## ordered GaP0.75As0.25 in #115
PBEsol results
remark: without LO-TO splitting
top optical phonon: 372 cm⁻¹

## D022 NbAl3 in I4/mmm, -2% uniaxial strain along [110]
PET-MAD-S 1.6 (machine-learned potential) results
remark: without LO-TO splitting
top optical phonon: 385 cm⁻¹

## AlBNP in #156, under uniaxial strain of -1% in the [1-100] direction
PET-MAD-S 1.6+D3(BJ) (machine-learned potential) results
remark: without LO-TO splitting
top optical phonon: 812 cm⁻¹

## Pt2CuAg in #123
PBEsol results
remark: without LO-TO splitting
top optical phonon: 215 cm⁻¹

## alpha-Ti in #194, -1.2% (0001) biaxial strain
GFN1-xTB (tight binding) results
remark: without LO-TO splitting
top optical phonon: 306 cm⁻¹

## PtCuAl in #156
r2SCAN results
remark: without LO-TO splitting
top optical phonon: 352 cm⁻¹

## NbIr in #123
LDA results
remark: without LO-TO splitting
top optical phonon: 210 cm⁻¹

## Cs2TeI6 in Fm-3m, +1.6% biaxial strain in the (001) plane
PBEsol results
remark: without LO-TO splitting
top optical phonon: 162 cm⁻¹

## Ga2AlSbAs2 in #119
PBE results
remark: without LO-TO splitting
top optical phonon: 345 cm⁻¹

## antifluorite Li2S, shear strain of +3% between the [110] and [001] directions
PBEsol results
remark: without LO-TO splitting
top optical phonon: 390 cm⁻¹
measured: unstrained Li2S (Fm-3m): highest zone-centre phonon = 373 cm⁻¹ (powder, Raman spectroscopy)

## Mg2PI in #166
LDA results
remark: without LO-TO splitting
top optical phonon: 307 cm⁻¹

## CaCu2 in #139
PBEsol results
remark: without LO-TO splitting
top optical phonon: 218 cm⁻¹

## ordered Ga0.5Al0.5Sb in #160
PET-OMAD-S (machine-learned potential) results
remark: without LO-TO splitting
top optical phonon: 315 cm⁻¹

## SrIr2 in Fd-3m
PBEsol results
remark: without LO-TO splitting
top optical phonon: 197 cm⁻¹

## AgCuAl in #156
PBEsol results
remark: without LO-TO splitting
top optical phonon: 295 cm⁻¹

## tetragonal Pt2Si, -1.5% (001) biaxial strain
revPBE results
remark: without LO-TO splitting
top optical phonon: 328 cm⁻¹